Calculated properties

Crystal	Space group	System	Theory	Volume [Å³/atom]	experiment
CuAlCr₄S₈	#216	pressurized to 8 GPa	DFT (PBE)	16.4	-
SnSiGe₂	#156	-	PET-OMAD-S (machine-learned potential)	24.7	-
GaAlB₂N₄	#8	ordered, space group Cm, 54% unlike pairs	PW91	8.5	-
Sn₃Si₅	#8	pressurized to 8 GPa	PET-OMat-S (machine-learned potential)	22.9	-
tetragonal BaNi₂As₂	#139	-1.5% uniaxial strain parallel to [001]	MACE-MPA-0 (machine-learned potential)	20.1	-
Pb2SSe	P4/mmm	at 2 GPa	r2SCAN meta-GGA	27.2	-
Li₂LuCl₅	#87	-1.5% uniaxial strain parallel to [110]	DFT-LDA	21.1	-
Sc₄AlGaN₆	#12	-	SevenNet-l3i5 (machine-learned potential)	10.7	-
TiPt₂CoSi₄	#6	-	DFT (PBE)	14.7	-
Ti₃NbN₄	#123	+2.4% uniaxial strain parallel to [110]	DFT (PBE)	10.1	-
Ge₂Si₃O₁₀	#5	-	r2SCAN meta-GGA	22.6	-
tungsten diphosphide (WP₂)	#12	-	DFT (PBEsol)	14.4	volume 14.60 Å³/atom (diffraction)
ScCu3In2O6	C2/m	-	MACE-MPA-0 (machine-learned potential)	14.0	-
Ca₃BiTaO₇	#107	-	vdW-DF-C09	15.9	-
Ta₂CSi	#59	pressurized to 12 GPa	PET-MAD-S 1.6 (machine-learned potential)	13.1	-
GeSiCSn	Pmm2	-	DFT (PBE)	19.1	-
CaNi₂P₂	#139	+2.4% uniaxial strain parallel to [001]	MACE-MPA-0 (machine-learned potential)	14.5	-
CdHgS₂	#160	-	PET-OMAD-S (machine-learned potential)	25.0	-
strontium hafnate (SrHfO₃)	#99	-	PET-OMAD-S (machine-learned potential)	13.8	-
wurtzite SiGe	-	+2.4% (112̄0) biaxial strain	Tersoff (force field)	22.0	-
WReCo2P2	Pmn21	-	PET-OMat-S (machine-learned potential)	12.1	-
LiMg₆GaO₈	#123	+1% uniaxial strain parallel to [110]	CHGNet 0.3.0 (machine-learned potential)	9.6	-
cubic potassium aluminate	-	-	DFT (PBEsol)	16.3	KAlO2 (Pbca): volume 14.35 Å³/atom (diffraction)
VFe2P2	Pbcm	-	DFT (PBE)	11.3	-